DFT results

crystal & symmetry & system & method & remark & result & experimental value \\
\hline
willemite-II Si3N4 & I-43d & Al substituting for Si, 16.7% Al & DFT (PBE) & - & theoretical widest band gap in the vicinity of the Fermi level 3.824 eV; theoretical HOMO-LUMO energy gap ΔE$_{HL}$ 0.000 eV & undoped Si3N4 (amorphous): band gap = 5.0 eV (298 K) \\
Ga$_{3}$InTe$_{2}$S$_{2}$ & P3m1 & neutral S-on-Te antisite (site 1 of 2), 32-atom cell & r²SCAN+D3(BJ) & - & theoretical widest band gap in the vicinity of the Fermi level 0.418 eV; theoretical HOMO-LUMO energy gap ΔE$_{HL}$ 0.418 eV & - \\
TiZrHf$_{2}$O$_{8}$ & Pm & substitutional Nb on the Hf site (site 1 of 2), 1 in 4 & DFT (PBEsol) & doubtful & theoretical widest band gap in the vicinity of the Fermi level 3.101 eV & - \\
ZnHg$_{2}$TeS$_{2}$ & Cm & neutral Zn interstitial, 30-atom cell & HSE06+D3(BJ) & - & theoretical widest band gap in the vicinity of the Fermi level 0.832 eV; theoretical HOMO-LUMO energy gap ΔE$_{HL}$ 0.832 eV & - \\
MgTa2O6 & P42/mnm & Hf substituting for Ta, 1 in 8 & DFT (PBE) & - & theoretical widest band gap in the vicinity of the Fermi level 3.195 eV; theoretical HOMO-LUMO energy gap ΔE$_{HL}$ 0.000 eV & MgTa2O6 (P42/mnm): optical gap = 4.28 eV (at an unstated temperature, from the absorption edge in transmission, on a single crystal) \\
alpha-germanium monotelluride & R3m & substitutional Se on the Te site, 1 in 16 & HSE06@PBE & - & theoretical widest band gap in the vicinity of the Fermi level 0.590 eV; theoretical HOMO-LUMO energy gap ΔE$_{HL}$ 0.590 eV & undoped GeTe (R3m): optical gap = 0.8 eV (crystalline, approximate absorption edge, probably Burstein-shifted above the true gap) \\
Zr$_{3}$Si$_{3}$N$_{8}$ & R3 & neutral N vacancy (next to 3 Si), 28-atom cell & r²SCAN0 & doubtful: the k-mesh, or the interpolation on it, may be too coarse & theoretical widest band gap in the vicinity of the Fermi level 1.911 eV; net spin magnetic moment per cell 0.499 μB; largest atomic spin magnetic moment 0.044 μB & - \\
beta-Ge3N4 & P63/m & - & DFT-LDA & - & theoretical widest band gap in the vicinity of the Fermi level 2.103 eV; theoretical HOMO-LUMO energy gap ΔE$_{HL}$ 2.103 eV & - \\
silicon dioxide & C2 & neutral O vacancy (site 1 of 5), 24-atom cell & DFT (PBEsol) & - & theoretical widest band gap in the vicinity of the Fermi level 4.720 eV; theoretical HOMO-LUMO energy gap ΔE$_{HL}$ 4.720 eV & undoped SiO2 (amorphous, fused silica): band gap = 9.0 eV (298 K) \\
Mo$_{3}$WS$_{6}$Se$_{2}$ & P3m1 & neutral W-on-Mo antisite (site 2 of 3), 36-atom cell & PBE0@PBE & - & theoretical widest band gap in the vicinity of the Fermi level 1.463 eV; theoretical HOMO-LUMO energy gap ΔE$_{HL}$ 1.463 eV & - \\
MoWS$_{2}$Se$_{2}$ & P3m1 & - & PBE0 & - & theoretical widest band gap in the vicinity of the Fermi level 1.458 eV; theoretical HOMO-LUMO energy gap ΔE$_{HL}$ 1.458 eV & MoWS2Se2 (alloy, P63/mmc): optical gap = 1.74 eV (nanostructure, UV-Vis absorbance) \\
HfO2 & Pca21 & - & r2SCAN meta-GGA & - & theoretical widest band gap in the vicinity of the Fermi level 4.946 eV; theoretical HOMO-LUMO energy gap ΔE$_{HL}$ 4.946 eV & HfO2 (monoclinic, P21/c): band gap = 6.0 eV (approximate) \\
SnGe3SSe3 & Pm & neutral Ge vacancy (next to 1 S and 2 Se), 32-atom cell & HSE06 hybrid DFT & - & theoretical widest band gap in the vicinity of the Fermi level 1.118 eV; theoretical HOMO-LUMO energy gap ΔE$_{HL}$ 0.097 eV & - \\
TiSnS$_{4}$ & P-3m1 & - & DFT-LDA & - & theoretical widest band gap in the vicinity of the Fermi level 0.302 eV; theoretical HOMO-LUMO energy gap ΔE$_{HL}$ 0.302 eV & - \\
Ag$_{5}$PS$_{4}$Cl$_{2}$ & Amm2 & substitutional Si on the P site, 1 in 4 & DFT (PBEsol) & - & theoretical widest band gap in the vicinity of the Fermi level 1.285 eV; theoretical HOMO-LUMO energy gap ΔE$_{HL}$ 0.000 eV & undoped Ag5PS4Cl2 (Amm2): optical gap = 2.71 eV (at room temperature, by diffuse reflectance) \\
GeSi$_{5}$N$_{8}$ & I-4 & substitutional Ga on the Si site (site 1 of 2), 1 in 10 & LAK & - & theoretical widest band gap in the vicinity of the Fermi level 4.659 eV; theoretical HOMO-LUMO energy gap ΔE$_{HL}$ 0.000 eV & - \\
SnTiPb$_{2}$O$_{6}$ & Amm2 & neutral Sn-on-Pb antisite, 30-atom cell & r2SCAN meta-GGA & - & theoretical widest band gap in the vicinity of the Fermi level 2.085 eV; theoretical HOMO-LUMO energy gap ΔE$_{HL}$ 2.085 eV & - \\
AlInPAs & Pm & - & DFT-LDA & - & theoretical widest band gap in the vicinity of the Fermi level 0.766 eV; theoretical HOMO-LUMO energy gap ΔE$_{HL}$ 0.766 eV & - \\
SnBaP$_{2}$O$_{8}$ & C2/m & neutral O interstitial, 36-atom cell & r²SCAN+rVV10 & - & theoretical widest band gap in the vicinity of the Fermi level 4.753 eV; theoretical HOMO-LUMO energy gap ΔE$_{HL}$ 4.753 eV & undoped SnBaP2O8 (C2/m): optical gap = 3.65 eV (UV absorption edge, UV-Vis absorption) \\
PbFBr & P4/nmm & substitutional S on the Br site, 1 in 8 & PBE0@PBE & - & theoretical widest band gap in the vicinity of the Fermi level 2.050 eV; theoretical HOMO-LUMO energy gap ΔE$_{HL}$ 1.931 eV; net spin magnetic moment per cell 1 μB; largest atomic spin magnetic moment 0.400 μB & - \\
AlGa$_{3}$In$_{2}$N$_{6}$ & P3m1 & neutral N vacancy (site 3 of 6), 48-atom cell & HSE06 hybrid DFT & doubtful & theoretical widest band gap in the vicinity of the Fermi level 1.284 eV; net spin magnetic moment per cell 0.500 μB; largest atomic spin magnetic moment 0.021 μB & - \\
HAlO2 & Pa-3 & F substituting for O, 1 in 16 & HSE06+D3(BJ) & - & theoretical widest band gap in the vicinity of the Fermi level 4.541 eV; theoretical HOMO-LUMO energy gap ΔE$_{HL}$ 1.228 eV; net spin magnetic moment per cell 1 μB; largest atomic spin magnetic moment 0.118 μB & - \\
tantalum(V) oxide & Cmmm & - & DFT (PBEsol) & - & theoretical widest band gap in the vicinity of the Fermi level 2.152 eV; theoretical HOMO-LUMO energy gap ΔE$_{HL}$ 2.152 eV & Ta2O5 (orthorhombic): band gap = 4.1 eV \\
ZnCdMg$_{2}$O$_{4}$ & Cm & - & r2SCAN meta-GGA & - & theoretical widest band gap in the vicinity of the Fermi level 1.969 eV; theoretical HOMO-LUMO energy gap ΔE$_{HL}$ 1.969 eV & - \\
AlN & Fm-3m & In substituting for Al, 1 in 16 & PBE0@PBE & - & theoretical widest band gap in the vicinity of the Fermi level 6.265 eV; theoretical HOMO-LUMO energy gap ΔE$_{HL}$ 6.265 eV & undoped AlN (2H, P63mc): band gap = 6.2 eV (300 K) \\
AuRbSe & Cmcm & under +1.5% of biaxial strain in the (001) plane & HSE06 hybrid DFT & - & theoretical widest band gap in the vicinity of the Fermi level 2.663 eV; theoretical HOMO-LUMO energy gap ΔE$_{HL}$ 2.663 eV & - \\
Ge$_{3}$Si$_{3}$N$_{8}$ & Pm & substitutional S on the N site (site 7 of 8), 1 in 16 & DFT (PBE) & - & theoretical widest band gap in the vicinity of the Fermi level 2.197 eV; theoretical HOMO-LUMO energy gap ΔE$_{HL}$ 0.000 eV & - \\
RbLi2H3 & P-3m1 & Cd substituting for Li, 1 in 8 & r2SCAN meta-GGA & - & theoretical widest band gap in the vicinity of the Fermi level 2.147 eV; theoretical HOMO-LUMO energy gap ΔE$_{HL}$ 0.000 eV & - \\
lithium fluoride & Fm-3m & - & DFT-LDA & - & theoretical widest band gap in the vicinity of the Fermi level 8.937 eV; theoretical HOMO-LUMO energy gap ΔE$_{HL}$ 8.937 eV & band gap = 14.0 eV (approximate value) \\
Ga$_{2}$InP$_{2}$As & Cm & - & HSE06 hybrid DFT & - & theoretical widest band gap in the vicinity of the Fermi level 1.727 eV; theoretical HOMO-LUMO energy gap ΔE$_{HL}$ 1.727 eV & - \\
Rh2O3(II)-type indium sesquioxide & - & substitutional Ga on the In site, 12.5% Ga & HSE06@PBE & - & theoretical widest band gap in the vicinity of the Fermi level 2.526 eV; theoretical HOMO-LUMO energy gap ΔE$_{HL}$ 2.526 eV & undoped In2O3 (cubic, Ia-3): band gap = 2.8 eV \\
Al$_{2}$InN$_{3}$ & Cm & substitutional Si on the In site (site 1 of 2), 25% Si & r2SCAN meta-GGA & - & theoretical widest band gap in the vicinity of the Fermi level 2.533 eV; theoretical HOMO-LUMO energy gap ΔE$_{HL}$ 0.000 eV & - \\